{"formula": "Nd2Hf2O7", "sg": "Fd-3m, No. 227", "experiment": "ordered moment = 0.62 μB (pyrochlore, powder, for Nd, 0.1 K, neutron diffraction)", "xc": "B3LYP+D3(BJ)-ATM", "maximum local spin moment [Bohr magnetons]": 2.892}
{"formula": "Na2TiCrO6", "sg": "P4/mmm", "xc": "WC", "enthalpy of formation [eV/atom]": -2.3}
{"formula": "PdAuSn2", "sg": "P-3m1", "case": "+1% uniaxial strain along [0001]", "xc": "DFT (PBEsol)", "average Poisson strain [%]": -0.354}
{"formula": "Ca3Hf3Si2C2", "sg": "P-4m2", "xc": "DFT (PBEsol)", "V/N [Å³/atom]": 19}
{"formula": "tetragonal PbTiO3", "sg": "P4mm, No. 99", "case": "-2% biaxial strain in the (110) plane", "xc": "mBJ", "reciprocal of the direction-averaged inverse hole effective mass [mₑ]": 0.554}
{"formula": "In2GaAlS6", "sg": "P-6m2, No. 187", "xc": "DFT (PBEsol)", "reciprocal of the direction-averaged inverse hole effective mass [mₑ]": 0.790, "modulus of rigidity (Hill average) [GPa]": 30.07, "Hill-averaged Young's modulus [GPa]": 80.47, "stiffness matrix element C11 [GPa]": 117.0, "stiffness matrix element C12 [GPa]": 82.74}
{"formula": "α-Ga", "case": "at 8 GPa", "xc": "DFT-LDA", "mean density of states in a window of roughly ±0.2 eV centred on EF [states/eV per atom]": 0.164, "avg. Fermi velocity vF [10⁵ m/s]": 8.746}
{"formula": "L10 NiCu", "sg": "P4/mmm", "case": "-2.4% biaxial strain in the (001) plane, other dimensions held", "xc": "DFT (PBEsol)", "remark": "without LO-TO splitting", "highest Γ-point phonon frequency [cm-1]": 317}
{"formula": "Fe2N3", "sg": "P-3m1, No. 164", "xc": "DFT (PBEsol)", "theoretical density [g/cm3]": 6.345, "mean nearest-neighbour distance [Å]": 1.702, "a-axis lattice constant [Å]": 2.737, "unit-cell parameter c [Å]": 6.200, "average of the 6 shortest interatomic distances from the Fe site [Å]": 2.007}
{"formula": "PdAu2Sn2Sb", "sg": "P-4m2, No. 115", "xc": "DFT-LDA", "enthalpy of formation [eV/atom]": -0.1}
{"formula": "Mg2ZnO3", "sg": "P-3m1", "case": "-3% uniaxial strain along [0001], other dimensions held", "xc": "SevenNet-0 (machine-learned potential)", "remark": "without LO-TO splitting", "highest Γ-point phonon frequency [cm-1]": 617}
{"formula": "BiSbS3", "sg": "R3m, No. 160", "xc": "PET-OMat-S+D3(BJ) (machine-learned potential)", "minimum optical phonon frequency ω_min at the Γ point (imaginary modes negative) [cm-1]": 47.00}
{"formula": "BAlAsBi", "sg": "R3m", "xc": "PBE+D3(BJ)", "electron effective mass [mₑ]": 0.04}
{"formula": "Zr2MoN3", "sg": "Immm, No. 71", "case": "at 12 GPa", "xc": "DFT (r2SCAN)", "mean density of states in a window of roughly ±0.2 eV centred on EF [states/eV per atom]": 0.371}
{"formula": "AuGaSe2", "sg": "P3m1, No. 156", "xc": "revPBE", "remark": "doubtful: it includes the strain energy of another functional's geometry", "enthalpy of formation [eV/atom]": -0.2}
{"formula": "Sn2BiSb3Te8", "sg": "Cm, No. 8", "case": "+1.5% biaxial strain in the (100) plane", "xc": "rev-vdW-DF2", "maximum first-shell Te–neighbour separation r_max [Å]": 3.262, "lattice strain Δd/d0 of the (100) planes [%]": -1.672}
{"formula": "La2MoSbSe2", "sg": "P-4m2, No. 115", "xc": "DFT (PBEsol)", "mean density of states in a window of roughly ±0.2 eV centred on EF [states/eV per atom]": 0.841}
{"formula": "W3MoS7Te", "case": "freestanding sheet, -1.2% biaxial strain in its plane", "xc": "revTPSS", "remark": "doubtful", "conduction band minimum below the vacuum level [eV]": 3.5}
{"formula": "ordered Ge2.5Si0.5N4", "sg": "F-43m, No. 216", "case": "+1% biaxial strain in the (111) plane", "xc": "DFT-LDA", "calculated lowest direct band-gap energy E_dir [eV]": 1.565}
{"formula": "CsTlF3", "sg": "Fm-3m, No. 225", "case": "-1.6% biaxial strain in the (110) plane", "xc": "DFT (PBEsol)", "strain-induced change in total energy [meV per atom]": 1.747, "average in-plane normal stress (+ tensile, − compressive) [GPa]": -0.954}
{"formula": "MnFe2Pt9", "sg": "P4/mmm, No. 123", "xc": "DFT (PBEsol)", "calculated E_gap [eV]": 0.0}
{"formula": "ilmenite-type NiTiO3", "case": "+2.4% uniaxial strain along [1-100]", "xc": "DFT (PBE)", "remark": "doubtful", "reciprocal of the direction-averaged inverse hole effective mass [mₑ]": 1.774}
{"formula": "Pt", "xc": "WC", "mean density of states in a window of roughly ±0.2 eV centred on EF [states/eV per atom]": 1.837, "avg. Fermi velocity vF [10⁵ m/s]": 4.165}
{"formula": "HgCdSnSe2S2", "sg": "C2, No. 5", "xc": "DFT (PBE)", "calculated lowest direct band-gap energy E_dir [eV]": 0.883}
{"formula": "PtZnAl4", "sg": "I422, No. 97", "xc": "DFT (PBEsol)", "remark": "doubtful: it includes the strain energy of another functional's geometry", "enthalpy of formation [eV/atom]": -0.4}
{"formula": "W2IrNi", "sg": "Pmm2, No. 25", "xc": "MACE-MPA-0 (machine-learned potential)", "enthalpy of formation [eV/atom]": -0.1}
{"formula": "Tl2S", "case": "freestanding sheet", "xc": "HSE06@PBE", "conduction band minimum below the vacuum level [eV]": 3.1}
{"formula": "L12 Ag3Mg", "experiment": "volume = 17.34 Å³/atom (diffraction)", "xc": "DFT (PBE)", "V/N [Å³/atom]": 18}
{"formula": "rh-In2O3", "xc": "PET-OMAD-S (machine-learned potential)", "minimum optical phonon frequency ω_min at the Γ point (imaginary modes negative) [cm-1]": 121.1}
{"formula": "perovskite-type YRh3B", "sg": "Pm-3m, No. 221", "xc": "DFT (PBE)", "mean density of states in a window of roughly ±0.2 eV centred on EF [states/eV per atom]": 0.721}
{"formula": "LiVF3", "sg": "R-3, No. 148", "xc": "DFT (PBEsol)", "maximum local spin moment [Bohr magnetons]": 2.289}
{"formula": "HfTaNb2N4", "sg": "P4/mmm", "xc": "DFT (PBEsol)", "theoretical density [g/cm3]": 11.67, "mean nearest-neighbour distance [Å]": 2.187, "a-axis lattice constant [Å]": 3.117, "unit-cell parameter c [Å]": 8.807, "average of the 6 shortest interatomic distances from the Hf site [Å]": 2.208}